Simulation summary

Within DFT (PBEsol), NaPaO₃ (R3̄, rhombohedral) is found to have a mean atomic volume of 15.7 Å^3/atom.
Within r2SCAN+rVV10, from the Fermi surface, TaSiAs (P4/nmm, tetragonal) is found to have a ⟨ω_p⟩ of 2.77 eV.
Within the Bethe-Salpeter equation (on r2SCAN's bands, from G0W0's gap), potassium Kurrol's salt (KPO₃) (gap: G0W0) is found to have a theoretical first bright exciton energy (based on the G0W0 gap) of 7.49 eV.
Within a learned potential, at 300 K with vibrations, on a structure that the potential relaxed and DFT didn't, LiLuPd₂ (Fm3̄m, cubic) is found to have a volume at 300 K from a machine-learned potential including vibrational effects of 17.17 Å^3/atom.
Within DFT (r2SCAN), ThRhPd₂ (P4/mmm, tetragonal) is found to have a density ρ of 12.68 g/cc, an energy relative to the most stable decomposition products of 4 meV/atom, a cohesive energy E_c of 5.82 eV/atom and a DOS at the Fermi level of 0.44 per eV per atom.
In the lab, ScVO4 (I41/amd) shows an optical gap of 3.49 eV (77 K, lowest band of the luminescence excitation spectrum). Within hybrid DFT (HSE06), ScVO₄ (scandium vanadate) (P2/c, monoclinic) is found to have a theoretical energy gap of 3.37 eV.
ScOI (P4/nmm) was studied in DFT (r2SCAN), where its conduction-band effective mass equals 2.21 m₀.
Within r2SCAN+rVV10, LiAlF₄ (lithium tetrafluoroaluminate) (P2₁/c, monoclinic) is found to have an E_f of -3.68 eV/atom.